DFT results

formula & space group & theory & remark & calculated band gap [eV] & observed \\
\hline
Li3Ta4O12 & P1 & r2SCAN meta-GGA & - & 0.4 & - \\
tetragonal Ru$_{2}$Ge$_{3}$ & P$\bar{4}$c2 & HSE06 hybrid DFT & - & 0.8 & band gap = 0.34 eV (high-temperature, thermal gap) \\
alumotantite (aluminum orthotantalate) & - & r²SCANh & - & 4.8 & - \\
Ca3SnF2 & Pnma & HSE06 hybrid DFT & - & 1.4 & - \\
cubic Ca$_{3}$Bi$_{2}$Ge$_{3}$O$_{12}$ & Ia$\bar{3}$d & DD-r²SCANH with spin-orbit coupling & - & 4.6 & - \\
tetragonal sodium tetrathiophosphate & P$\bar{4}$2$_{1}$c & r2SCAN meta-GGA & - & 2.7 & band gap = 4.05 eV (powder, UV-vis diffuse reflectance) \\
tetragonal Ba$_{5}$Bi$_{2}$O$_{2}$ & P4/mmm & HSE06 hybrid DFT & - & 0.7 & - \\
rhombohedral lunar caustic & R3c & HSE06 hybrid DFT & - & 3.5 & - \\
orthorhombic La$_{2}$SiN$_{3}$ & Cmce & HSEsol & - & 0.0 & - \\
cubic La$_{3}$AlO & Pm$\bar{3}$m & r2SCAN meta-GGA & - & 0.0 & - \\
RbK2TbV2O8 & P-3m1 & HSE06 hybrid DFT & 4f levels left out & 5.0 & - \\
rhombohedral CdGa$_{4}$Sb$_{4}$Se & R3m & HSE06 hybrid DFT & - & 0.7 & - \\